Computed values

compound  space group  system  method  remark  result  experiment
WSSe  #164  uniaxially strained by -1.5% along [11-20]  CHGNet 0.3.0+D3(BJ) (machine-learned potential)  without LO-TO splitting  maximum zone-center phonon frequency (no LO-TO splitting) 393 1/cm  WSSe (Janus 2H-type monolayer, P3m1): highest zone-centre phonon = 420 cm⁻¹ (monolayer, 298 K, Raman)
MoAs  #194  -  r2SCAN+rVV10  doubtful: it includes the strain energy of another functional's geometry  formation energy from the elements -0.24 eV per atom  -
Zr2VRu3Si3  #38  uniaxially strained by -1.5% along [100]  DFT-PBEsol  -  cell length a 3.583 angstrom; unit-cell edge length b 11.15 angstrom; c 6.649 angstrom; density 7.761 g/cm^3; mean nearest-neighbor separation 2.501 angstrom; minimum distance from Zr to its nearest neighbors 2.725 angstrom  -
FePdCo2  #123  -  PET-OMat-S (machine-learned potential)  -  second-order elastic constant C44 115.3 GPa; Poisson's ratio from the Hill-averaged bulk and shear moduli 0.303; speed of sound (longitudinal, polycrystalline) 5.371 km/s; transverse acoustic velocity v_T in polycrystalline form 2.856 km/s; θ_D from the mean sound velocity 411.2 K  -
AlCl3  #12  uniaxially strained by +0.5% along [010]  GW (G0W0 from PBE)  -  calculated band gap 7.86 eV  -
CuZn5O6  #156  -  MACE-MPA-0 (machine-learned potential)  without LO-TO splitting  maximum zone-center phonon frequency (no LO-TO splitting) 509 1/cm  -
Ag6AsPS6  R3  -  HSE06@PBE  -  calculated band gap 1.95 eV  -
Ag3SbAs2Cl2  #42  under 3 GPa  DFT-PBEsol  doubtful  DOS within ~0.2 eV of E_F 0.261 states/eV per atom  -
Ni2CN  #123  -  DFT-PBE  -  θ_D from the mean sound velocity 491.1 K  -
TiNbAlC  P-6m2  +1.6% biaxial strain in the (0001) plane  DFT (r2SCAN)  -  DOS within ~0.2 eV of E_F 0.347 states/eV per atom; strain energy per atom 7.756 meV atom⁻¹; mean in-plane stress σ_∥ (positive = tensile) 5.349 GPa  -
Rb2TeCl3I3  #160  -  PET-OMat-S (machine-learned potential)  -  minimum optical phonon frequency ω_min at the Γ point (imaginary modes negative) -29.36 1/cm  -
ordered RuGe0.75Sn0.25  #146  (0001) in-plane biaxial strain of +2.4%  DFT-PBE  -  V/N 15.9 Å3/atom  -
LaYO3  #156  -  DFT-PBE  -  V/N 15.2 Å3/atom  -
Hf3TiO8  P-4m2  at 8 GPa  DFT-PBE  -  cell length a 3.521 angstrom; c 10.24 angstrom; density 9.301 g/cm^3; mean nearest-neighbor separation 2.027 angstrom; minimum distance from Hf to its nearest neighbors 2.034 angstrom; longest center-to-vertex distance in the Hf coordination polyhedron 2.045 angstrom  -
PbSiGe2  #156  uniaxially strained by -2.4% along [1-100]  DFT-PBEsol  -  mean ε_trans 0.625 %  -
YGa4AlN6  #8  -  DFT-PBE  -  formation energy from the elements -0.72 eV per atom  -
ZrPtS4  #12  -  r2SCAN+rVV10  -  formation energy from the elements -1.09 eV per atom  -
TaNb5As3P3  #8  -  PET-OMat-S (machine-learned potential)  -  Hill-averaged shear modulus G_H 97.42 GPa; VRH Young's modulus 246.6 GPa; Poisson's ratio from the Hill-averaged bulk and shear moduli 0.266; speed of sound (longitudinal, polycrystalline) 6.236 km/s; transverse acoustic velocity v_T in polycrystalline form 3.522 km/s; θ_D from the mean sound velocity 453.8 K  -
ordered Ta0.5Nb0.5C  #166  under uniaxial strain of +2.25% in the [0001] direction, other dimensions fixed  DFT (r2SCAN)  -  DOS within ~0.2 eV of E_F 0.334 states/eV per atom; ⟨v_F⟩ 7.567 10⁵ m/s; strain energy per atom 9.719 meV atom⁻¹; axial stress under uniaxial loading (tensile positive) 12.23 GPa  -
ZrCoGe2Si2  #160  -  MACE-MPA-0 (machine-learned potential)  -  Hill-averaged shear modulus G_H 56.78 GPa; VRH Young's modulus 146.5 GPa; second-order elastic constant C11 159.3 GPa; second-order elastic constant C12 80.63 GPa; second-order elastic constant C13 85.31 GPa; second-order elastic constant C33 245.3 GPa  -
Li3LaPSb  #156  at the lattice parameters of Li3LaPAs  hybrid DFT (HSE06)  -  calculated band gap 0.32 eV  -
simple cubic Sb  -  -  optB88-vdW  doubtful  DOS within ~0.2 eV of E_F 0.535 states/eV per atom  -
HfTi2NiSi4  #6  (100) in-plane biaxial strain of +1.5%  DFT (LDA)  -  DOS within ~0.2 eV of E_F 0.586 states/eV per atom  -
ordered SnS0.5Se0.5  #31  -  rev-vdW-DF2  -  cell length a 4.117 angstrom; unit-cell edge length b 11.54 angstrom; c 4.378 angstrom; density 5.566 g/cm^3; mean nearest-neighbor separation 2.708 angstrom  -
ordered Mg0.5Zn0.5O  #160  (10-10) in-plane biaxial strain of -2.25%  DFT-PBEsol  doubtful  hole effective mass (harmonic mean over directions) 0.707 m₀  -
PbVP2O8  #15  -  PBE+U  -  cell length a 16.85 angstrom; unit-cell edge length b 5.224 angstrom; c 8.240 angstrom; β (conventional cell) 115.6 degrees  -
Mo6AlSn  #200  -  PET-MAD-S 1.6 (machine-learned potential)  without LO-TO splitting  maximum zone-center phonon frequency (no LO-TO splitting) 322 1/cm  -
Ir2Al9  P21/c  -1.2% uniaxial strain along [001]  DFT-PBE  -  V/N 16.3 Å3/atom  unstrained Ir2Al9 (P21/c): volume = 16.23 Å³/atom (diffraction)
ordered AlP0.75As0.25  #38  -  GFN1-xTB (tight binding)  without LO-TO splitting  maximum zone-center phonon frequency (no LO-TO splitting) 384 1/cm  -
TiVPb3  #64  -  DFT-PBE  -  V/N 22.6 Å3/atom  -
HfLu  P-6m2  -  DFT-PBE  -  V/N 25.2 Å3/atom  -
ZrO2  P42/nmc  +2% uniaxial strain along [100]  revPBE  -  strain energy per atom 2.788 meV atom⁻¹; axial stress under uniaxial loading (tensile positive) 3.697 GPa  -